First-principles data

Compound & Symmetry & Case & Functional & Result & observed \\
\hline
tetragonal LiBeAs (lithium beryllium arsenide) & #129 & - & DFT (PBEsol) & a-axis lattice constant 3.716 Å; lattice constant c 6.155 Å; theoretical density 3.550 g/cc; nearest-neighbor distance averaged over all atoms 2.425 Å & a = 3.749, c = 6.219 Å (ZrSiS type, single crystal, X-ray diffraction), density 3.41 g/cm³ (ZrSiS type, single crystal) \\
hexagonal Zr$_{2}$Fe$_{3}$Ge (zirconium iron germanide) & #194 & -1.2% biaxial strain parallel to (0001) & DFT (LDA) & a-axis lattice constant 4.854 Å; lattice constant c 7.987 Å; theoretical density 8.612 g/cc; nearest-neighbor distance averaged over all atoms 2.524 Å; distance from germanium to the closest atom in its first coordination shell 2.470 Å; maximum first-shell bond length around germanium 2.470 Å & unstrained Zr2Fe3Ge (MgZn2 type, P63/mmc): a = 5.02, c = 8.169 Å \\
rhombohedral ordered In$_{0.4}$Al$_{0.6}$As & #160 & - & DFT (PBEsol) & a-axis lattice constant 4.131 Å; lattice constant c 50.63 Å; theoretical density 4.563 g/cc; nearest-neighbor distance averaged over all atoms 2.489 Å; distance from arsenic to the closest atom in its first coordination shell 2.446 Å; maximum first-shell bond length around arsenic 2.634 Å & - \\
Sr2PbTiO6 & P4mm & - & DFT (PBEsol) & a-axis lattice constant 3.931 Å; theoretical density 6.226 g/cc; nearest-neighbor distance averaged over all atoms 2.095 Å; minimum Pb–neighbor distance d$_{min}$ 2.100 Å & - \\
Na2ZnHgBr6 & P4/mmm & at 4.5 GPa & DFT (PBEsol) & a-axis lattice constant 5.140 Å; lattice constant c 10.29 Å; theoretical density 4.831 g/cc; nearest-neighbor distance averaged over all atoms 2.667 Å; mean bond length between the Na site and its 12 nearest neighbours 3.652 Å & - \\
orthorhombic intermetallic Au$_{7}$Ag & #47 & under uniaxial strain of +1.5% in the [001] direction & DFT (PBEsol) & a-axis lattice constant 2.871 Å; b 5.752 Å; lattice constant c 8.215 Å; theoretical density 18.20 g/cc; nearest-neighbor distance averaged over all atoms 2.869 Å; distance from silver to the closest atom in its first coordination shell 2.871 Å & - \\
monoclinic ordered InP$_{0.75}$As$_{0.25}$ & #8 & +0.5% biaxial strain parallel to (010) & DFT (PBEsol) & a-axis lattice constant 13.98 Å; b 4.181 Å; lattice constant c 7.297 Å; theoretical density 4.960 g/cc; nearest-neighbor distance averaged over all atoms 2.561 Å; distance from indium to the closest atom in its first coordination shell 2.545 Å & - \\
tetragonal intermetallic Fe$_{2}$Pt$_{3}$Ni$_{3}$ & #115 & - & DFT (PBE) & a-axis lattice constant 3.728 Å; lattice constant c 7.562 Å; theoretical density 13.79 g/cc; nearest-neighbor distance averaged over all atoms 2.606 Å & - \\
hexagonal HfSiC$_{2}$ & #186 & - & DFT (PBEsol) & a-axis lattice constant 3.280 Å; lattice constant c 11.11 Å; theoretical density 7.399 g/cc; nearest-neighbor distance averaged over all atoms 1.964 Å & - \\
SrCaAl2O6 & P4/mmm & -0.75% uniaxial strain along [001] & DFT (PBE) & a-axis lattice constant 5.380 Å; lattice constant c 3.761 Å; theoretical density 4.235 g/cc; nearest-neighbor distance averaged over all atoms 2.048 Å; distance from oxygen to the closest atom in its first coordination shell 1.881 Å; maximum first-shell bond length around oxygen 1.902 Å & - \\
tetragonal ordered Hf$_{0.75}$Ti$_{0.25}$O$_{2}$ & #115 & P = 4 GPa & DFT (PBE) & a-axis lattice constant 3.539 Å; lattice constant c 10.35 Å; theoretical density 9.116 g/cc; nearest-neighbor distance averaged over all atoms 2.029 Å; distance from hafnium to the closest atom in its first coordination shell 2.036 Å; maximum first-shell bond length around hafnium 2.047 Å & - \\
WMoGe2Si2 & Cm & - & DFT (r2SCAN) & a-axis lattice constant 8.643 Å; b 3.266 Å; lattice constant c 6.530 Å; theoretical density 9.365 g/cc; nearest-neighbor distance averaged over all atoms 2.618 Å; conventional unit-cell parameter β 112.2 deg & - \\
trigonal Cs$_{2}$AgCrCl$_{6}$ (cesium silver chromium chloride) & #164 & under uniaxial strain of +2% in the [11$\bar{2}$0] direction & DFT (PBE) & a-axis lattice constant 7.379 Å; lattice constant c 6.638 Å; theoretical density 3.344 g/cc; nearest-neighbor distance averaged over all atoms 2.678 Å; distance from chlorine to the closest atom in its first coordination shell 2.383 Å; maximum first-shell bond length around chlorine 2.387 Å & - \\
InScN2 & P3m1 & +2% uniaxial strain along [1-100] & DFT (PBEsol) & a-axis lattice constant 3.584 Å; lattice constant c 5.405 Å; theoretical density 5.255 g/cc; nearest-neighbor distance averaged over all atoms 2.113 Å; distance from nitrogen to the closest atom in its first coordination shell 2.095 Å; maximum first-shell bond length around nitrogen 2.182 Å & - \\
GaAlSb2 & Cm & -1.6% uniaxial strain along [001] & DFT (LDA) & a-axis lattice constant 16.07 Å; b 4.315 Å; lattice constant c 10.10 Å; theoretical density 5.026 g/cc; nearest-neighbor distance averaged over all atoms 2.622 Å; distance from gallium to the closest atom in its first coordination shell 2.610 Å & - \\
Al7P2As5 & R3m & - & DFT (PBE) & a-axis lattice constant 4.007 Å; lattice constant c 68.70 Å; theoretical density 3.262 g/cc; nearest-neighbor distance averaged over all atoms 2.437 Å; distance from phosphorus to the closest atom in its first coordination shell 2.387 Å; maximum first-shell bond length around phosphorus 2.429 Å & - \\
CaCr2SnO6 & C2 & - & PBE+U & a-axis lattice constant 10.43 Å; b 8.964 Å; lattice constant c 5.253 Å; conventional unit-cell parameter β 91.10 deg & - \\
trigonal EuSnN$_{2}$ (europium tin nitride) & #156 & - & DFT (PBE) & a-axis lattice constant 3.755 Å; lattice constant c 6.017 Å; theoretical density 6.749 g/cc; nearest-neighbor distance averaged over all atoms 2.172 Å; distance from nitrogen to the closest atom in its first coordination shell 2.056 Å; maximum first-shell bond length around nitrogen 2.518 Å & - \\
tetragonal intermetallic Sm$_{4}$Co$_{3}$Ga$_{16}$ & #123 & - & DFT (PBE) & a-axis lattice constant 6.083 Å; lattice constant c 11.27 Å & a = 6.062, c = 11.149 Å (single crystal, single-crystal X-ray diffraction) \\
monoclinic TaNb$_{2}$CN$_{2}$ & #5 & +1.2% biaxial strain parallel to (100) & DFT (LDA) & a-axis lattice constant 6.353 Å; b 5.166 Å; lattice constant c 4.144 Å; theoretical density 10.38 g/cc; nearest-neighbor distance averaged over all atoms 2.203 Å; distance from nitrogen to the closest atom in its first coordination shell 2.198 Å & - \\
orthorhombic intermetallic SrAg$_{2}$ & #74 & +3% biaxial strain parallel to (001) & DFT (PBE) & a-axis lattice constant 4.994 Å; b 8.004 Å; lattice constant c 8.161 Å; theoretical density 6.177 g/cc; nearest-neighbor distance averaged over all atoms 3.022 Å; distance from strontium to the closest atom in its first coordination shell 3.396 Å & SrAg2 (Imma): a = 4.817, b = 7.71, c = 8.263 Å (diffraction, on the paper's own axes) \\
tetragonal ordered Ge$_{0.75}$Si$_{0.25}$ & #115 & - & DFT (PBEsol) & a-axis lattice constant 3.974 Å; lattice constant c 11.24 Å; theoretical density 4.603 g/cc; nearest-neighbor distance averaged over all atoms 2.428 Å & - \\
InSi2VO8 & I-4m2 & - & DFT (PBE) & a-axis lattice constant 6.470 Å; lattice constant c 5.976 Å; theoretical density 4.646 g/cc; nearest-neighbor distance averaged over all atoms 1.711 Å & - \\
rhombohedral Pb$_{4}$Sn$_{3}$Se$_{7}$ (lead tin selenide) & #166 & 43% unlike-species pairs, R$\bar{3}$m ordering & DFT (LDA) & a-axis lattice constant 4.228 Å; lattice constant c 72.55 Å; theoretical density 7.706 g/cc; nearest-neighbor distance averaged over all atoms 2.976 Å & - \\
Sn$_{2}$Pt$_{2}$S$_{4}$Te$_{3}$Se & - & atomically thin sheet, +3% uniaxial strain along the shortest lattice vector & DFT (PBEsol) & a-axis lattice constant 7.495 Å; b 13.17 Å; nearest-neighbor distance averaged over all atoms 2.522 Å; geometric thickness (center to center of the outermost atoms) 3.545 Å; distance from tellurium to the closest atom in its first coordination shell 2.660 Å; maximum first-shell bond length around tellurium 2.901 Å & - \\
ZrRuSi & P-62m & at 3 GPa & DFT (PBEsol) & a-axis lattice constant 6.617 Å; lattice constant c 3.648 Å; theoretical density 7.935 g/cc; nearest-neighbor distance averaged over all atoms 2.551 Å & ZrRuSi (Fe2P type, P-62m) at ambient pressure: a = 6.684, c = 3.672 Å (298 K) \\
cubic ReTe$_{2}$ (rhenium telluride) & #205 & - & DFT (PBEsol) & a-axis lattice constant 6.462 Å; theoretical density 10.87 g/cc; nearest-neighbor distance averaged over all atoms 2.663 Å & ReTe2 (orthorhombic, Pbca): density 9.712 g/cm³ (calculated from lattice constants) \\
MgY2Ge2 & P4/mbm & - & DFT (PBEsol) & a-axis lattice constant 7.196 Å; lattice constant c 4.194 Å; theoretical density 5.312 g/cc; nearest-neighbor distance averaged over all atoms 2.742 Å & - \\
Co3Cu2 & C2/m & -0.8% biaxial strain in the (100) plane & DFT (PBEsol) & a-axis lattice constant 7.834 Å; b 3.469 Å; lattice constant c 5.516 Å; theoretical density 9.351 g/cc; nearest-neighbor distance averaged over all atoms 2.435 Å; distance from cobalt to the closest atom in its first coordination shell 2.419 Å & - \\
Cd4SSeTe2 & Pm & at 1 GPa & DFT (PBE) & a-axis lattice constant 6.256 Å; b 4.450 Å; lattice constant c 8.928 Å; theoretical density 5.452 g/cc; nearest-neighbor distance averaged over all atoms 2.654 Å; distance from cadmium to the closest atom in its first coordination shell 2.559 Å & - \\
tetragonal intermetallic Y$_{2}$Co$_{2}$Hg & #127 & - & DFT (PBE) & a-axis lattice constant 7.126 Å; lattice constant c 3.911 Å & - \\
WZr2SnTe8 & Pm & at 4 GPa & rev-vdW-DF2 & a-axis lattice constant 6.985 Å; b 3.713 Å; lattice constant c 12.87 Å; theoretical density 7.645 g/cc; nearest-neighbor distance averaged over all atoms 2.804 Å & - \\